DFT results

## LaTaGe [P4/nmm]
OFR2 results
E_form: -0.56 eV per atom

## SrRhGe₂Si [I4mm]
r²SCAN results
E_form: -0.60 eV per atom

## Li₃PO₄ [I4̄2m]
GAM results
E_form: -2.21 eV per atom
measured: Li3PO4 (phase not stated): formation enthalpy = -2095.8 kJ/mol (298.15 K)

## Cd₃Al₂GaSb₃Te₃ [Cm]
r²SCAN results
E_form: -0.39 eV per atom

## KIrTe₂ [P3̄m1]
HSE results
E_form: -0.73 eV per atom

## In4SeS3 [Cm]
LDA results
E_form: -0.59 eV per atom

## Pb₄SbBiO [I4mm]
LAK results
remark: doubtful: it includes the strain energy of another functional's geometry
E_form: -0.32 eV per atom

## TaMoRuPt [Pmmm]
PET-MAD-S 1.6 (machine-learned potential) results
E_form: -0.38 eV per atom

## Cr10MnCu [C2/m]
AM05 results
remark: doubtful: it includes the strain energy of another functional's geometry
E_form: 0.37 eV per atom

## Cu3AsS4 [P-43m]
PET-OMAD-S (machine-learned potential) results
E_form: -0.23 eV per atom
measured: Cu3AsS4 (Pmn21): formation enthalpy = -172.2 kJ/mol (powder, 298 K, EMF)

## AgAs [P3̄m1]
rev-vdW-DF2 results
remark: doubtful: it includes the strain energy of another functional's geometry
E_form: 0.22 eV per atom

## InAu₂Al [P4/mmm]
HSE results
E_form: -0.09 eV per atom

## Y₃AgZn₂ [P4/mmm]
HSE results
E_form: -0.38 eV per atom

## B₄P₂AsSb [R3m]
OFR2 results
E_form: -0.07 eV per atom

## CaSc2Pd3 [P4/mmm]
GGA-PBEsol results
E_form: -0.83 eV per atom

## zinc-blende BeSe
LDA results
E_form: -0.83 eV per atom

## Sn7S2Se2Te3 [C2/m]
MS1 results
remark: doubtful: it includes the strain energy of another functional's geometry
E_form: -0.28 eV per atom

## Sr₂AuAs [R3m]
r2SCAN+D3(BJ) results
remark: doubtful: it includes the strain energy of another functional's geometry
E_form: -1.01 eV per atom

## PtNi₃Ge₂Si₂ [Amm2]
r²SCAN results
E_form: -0.29 eV per atom

## Lu₂Rh₃Ge [R3̄m]
OFR2 results
remark: doubtful: it includes the strain energy of another functional's geometry
E_form: -0.89 eV per atom

## In5AlAs6 [P-4m2]
PET-OMat-S (machine-learned potential) results
E_form: -0.27 eV per atom

## V6SnSb [Pm-3]
r²SCAN results
E_form: -0.20 eV per atom

## Hf₂S₃Se [P3̄m1]
MACE-MPA-0+D3(BJ) (machine-learned potential) results
E_form: -1.62 eV per atom

## Mg₂Hg₅STe₆ [R3m]
LDA results
E_form: -0.36 eV per atom

## TiVS2Se2 [P-3m1]
revTPSS results
remark: doubtful: it includes the strain energy of another functional's geometry
E_form: -1.04 eV per atom

## BaTa2F6 [P-31m]
r2SCAN+D3(BJ)-ATM results
E_form: -2.92 eV per atom

## BeZn₃Se₃Te [R3m]
vdW-DF3-opt2 results
E_form: -0.56 eV per atom

## Ba2AuSb [Fm-3m]
PET-OMat-S (machine-learned potential) results
E_form: -0.93 eV per atom

## OsGaIn [I4mm]
GGA-PBEsol results
E_form: 0.12 eV per atom

## Ga₂Al₂BiSb₃ [C2]
GGA-PBEsol results
E_form: -0.06 eV per atom

## Zr₄TiZn [P4/mmm]
r2SCAN+SOC results
E_form: -0.05 eV per atom

## Be2Zn2Se3S [Cm]
r²SCAN results
E_form: -0.92 eV per atom